Simulation summary

DFT-LDA gives Y4Bi3Sb [Cmmm, No. 65] an average DOS within approximately ±0.2 eV of the Fermi level of 0.149 states/eV per atom.
hybrid DFT (HSE06) gives Ti3STe5 [P3m1] an average DOS within approximately ±0.2 eV of the Fermi level of 0.272 states/eV per atom.
DFT (r2SCAN) gives Sc2TiSe4 [Cmmm, No. 65] an average DOS within approximately ±0.2 eV of the Fermi level of 0.434 states/eV per atom, a spin polarization near EF of 51.42 % and a highest spin magnetic moment among all atomic sites of 1.041 Bohr magnetons.
N12 predicts that Zr4CN3 [P2/m, No. 10] has an average DOS within approximately ±0.2 eV of the Fermi level of 0.290 states/eV per atom.
hybrid DFT (HSE06) gives Ti4AuInN2 [P-6m2] an average DOS within approximately ±0.2 eV of the Fermi level of 0.385 states/eV per atom.
optB88-vdW gives HfV2C2 [R-3m] an average DOS within approximately ±0.2 eV of the Fermi level of 0.446 states/eV per atom.
Experimentally, unstrained TiCo2Al (Fm-3m) has an ordered moment of 0.35 μB (for Co). DFT (r2SCAN) gives Heusler TiCo2Al (+3.6% (001) biaxial strain) an average DOS within approximately ±0.2 eV of the Fermi level of 0.339 states/eV per atom, an avg. Fermi velocity vF of 3.810 10⁵ m/s, a spin polarization near EF of 96.42 %, a highest spin magnetic moment among all atomic sites of 0.852 Bohr magnetons, an E_strain of 31.19 meV/atom and a mean in-plane stress σ∥ (positive = tensile) of 10.77 GPa.
DFT (PBEsol) gives TiMoGe [Pmm2] (on the lattice of TiNbGe) an average DOS within approximately ±0.2 eV of the Fermi level of 0.589 states/eV per atom and a direction-averaged ρλ of 21.54 10⁻¹⁶ Ω m².
DFT-LDA predicts that BaZn3In [I4mm, No. 107] has an average DOS within approximately ±0.2 eV of the Fermi level of 0.602 states/eV per atom.
DFT (PBEsol) gives Sc4C2SbAs [P-6m2, No. 187] an average DOS within approximately ±0.2 eV of the Fermi level of 0.285 states/eV per atom, a G_VRH of 59.97 GPa, a Hill Young's modulus EH of 152.5 GPa, an elastic stiffness coefficient c11 of 183.3 GPa, an elastic stiffness coefficient c12 of 78.94 GPa and an elastic stiffness coefficient c13 of 68.40 GPa.
r2SCAN+rVV10 gives Mn2IrB2 [Cmmm, No. 65] an average DOS within approximately ±0.2 eV of the Fermi level of 0.404 states/eV per atom, a spin polarization near EF of 24.96 % and a highest spin magnetic moment among all atomic sites of 3.038 Bohr magnetons.
PBEsol+SOC predicts that SbRh3 [Pm-3m, No. 221] (+1.2% (001) biaxial strain) has an average DOS within approximately ±0.2 eV of the Fermi level of 0.624 states/eV per atom, an avg. Fermi velocity vF of 3.077 10⁵ m/s, an E_strain of 4.197 meV/atom and a mean in-plane stress σ∥ (positive = tensile) of 3.697 GPa.